Computed values

CsF6Rb2Sc (space group I4/m), biaxial ε_∥ = +2.4%, (110) plane
functional: DFT-r2SCAN
theoretical smallest direct gap: 6.875 eV

BiLi2O6P (space group R3)
functional: DFT-HSE06
theoretical smallest direct gap: 2.948 eV

MgS (space group P63mc), starting from the P63mc structure
functional: DFT-HSE06
theoretical smallest direct gap: 4.556 eV

WMoSSe3 (space group P3m1), +2% biaxial strain in the (0001) plane, other dimensions held
functional: GFN1-xTB (tight binding)
theoretical smallest direct gap: 1.305 eV

Li2PbO2 (space group P212121)
functional: HSE06@PBE
theoretical smallest direct gap: 2.904 eV

ordered Hf0.25Ti0.25Zr0.5O2 (space group I-42m)
functional: HSEsol
theoretical smallest direct gap: 5.200 eV

ordered Mg0.5Zn0.5O (space group R3m), biaxial ε_∥ = +0.8%, (0001) plane
functional: DFT-PBE
theoretical smallest direct gap: 1.488 eV
expt.: Mg0.5Zn0.5O (alloy, P63mc): band gap = 4.5 eV (film)

CdGeHfMgO6 (space group R3)
functional: DFT-r2SCAN
theoretical smallest direct gap: 3.711 eV

CdO3Zn2 (space group Cmc21), biaxial ε_∥ = -2%, (001) plane
functional: DFT-PBE
theoretical smallest direct gap: 0.174 eV

Al6SSe5 (space group Cm)
functional: HSE06@PBE
theoretical smallest direct gap: 2.259 eV

ordered Zr0.25Hf0.75O2 (space group Cm)
functional: mBJ
theoretical smallest direct gap: 5.744 eV

Ba2PbZrO6 (space group P4/mmm)
functional: r2SCAN+rVV10
theoretical smallest direct gap: 2.179 eV

ordered KI0.5Br0.5 (space group P4/mmm)
functional: DFT-HSE06
theoretical smallest direct gap: 4.394 eV

InScSTe2, sheet
functional: DFT-PBE
theoretical smallest direct gap: 1.190 eV

Hf3N2O3 (space group Cmcm), uniaxial strain ε = +1.5% along [001]
functional: DFT-r2SCAN
theoretical smallest direct gap: 3.886 eV

β-ClCs
functional: DFT-r2SCAN
theoretical smallest direct gap: 5.490 eV
expt.: ClCs (ClCs type, Pm-3m): band gap = 8.3 eV (mostly low-temperature values)